Ti3Mo4C5 (R-3m) by r2SCAN meta-GGA → bulk modulus B 280 GPa
paramontroseite vanadium dioxide by r²SCAN+U → bulk modulus B 146 GPa; vs observed: VO2 (monoclinic M1, P21/c): bulk modulus = 213 GPa (300 K, high-pressure powder XRD)